BaBrCl (#166) | optB88-vdW | volume 35 Å³ per atom
Br2CsF2Rb (#107), under 4 GPa | GGA-PBEsol | volume 25 Å³ per atom
Ag2HgS2SeSnTe (#8) | r2SCAN+D3(BJ) | volume 27 Å³ per atom
Al3TaTi2 (#47) | HSE06 | volume 16 Å³ per atom
Hg4SSe3 (#38), under 2 GPa | MACE-MPA-0 (machine-learned potential) | volume 30 Å³ per atom
double perovskite Sr2AlTaO6 (Fm-3m) | GGA-PBEsol | volume 12 Å³ per atom
MoO2Rb2S2 (#15) | r²SCAN | volume 26 Å³ per atom
Au2Nb (#191) | PET-MAD-S 1.6 (machine-learned potential) | volume 17 Å³ per atom [measured: volume = 16.89 Å³/atom (diffraction)]
BaCd2Sb (#99) | r2SCAN+D3(BJ) | volume 32 Å³ per atom
full-Heusler AlFe2Ta (#225), (110) plane strained biaxially by +1.6% | mBEEF | volume 13 Å³ per atom
ReB2 (R-3m), -1.6% biaxial strain in the (10-10) plane | GGA-PBEsol | volume 9 Å³ per atom [measured: unstrained ReB2 (P63/mmc): volume = 9.08 Å³/atom (diffraction)]
AgHS (#39) | LDA | volume 17 Å³ per atom
BiKS2 (#164) | GGA-PBEsol | volume 27 Å³ per atom [measured: BiKS2 (R-3m): volume = 27.18 Å³/atom (293 K, diffraction)]
IrOsSe6Sr (#149) | LDA | volume 22 Å³ per atom
Cu2LaPt (#160) | r2SCAN+rVV10 | volume 19 Å³ per atom
AuCoSn4 (#123) | PET-OMat-S (machine-learned potential) | volume 23 Å³ per atom